crystal	symmetry	method	r2SCAN high-frequency relative permittivity	experiment
triclinic MgH5S3O11F3	P1, #1	DFT-r2SCAN	2.08	-
Ca2BeN2	I4/mmm	DFT-r2SCAN	5.06	-
cubic RbLiHfF6	F-43m, #216	DFT-r2SCAN	2.07	-
orthorhombic CsKCa2F6	Imm2, #44	DFT-r2SCAN	2.15	-
rhombohedral ZnAlPS	R3, #146	DFT-r2SCAN	5.80	-
triclinic MgZr(PO4)2·4H2O	P-1, #2	DFT-r2SCAN	2.69	-
orthorhombic LaTaO4	Cmc21, #36	DFT-r2SCAN	4.67	LaTaO4 (monoclinic P21/c): electronic permittivity = 4.63 (ceramic, 300 K, infrared reflectivity fit)
orthorhombic FeSi2	-	DFT-r2SCAN	21.01	electronic permittivity = 31.4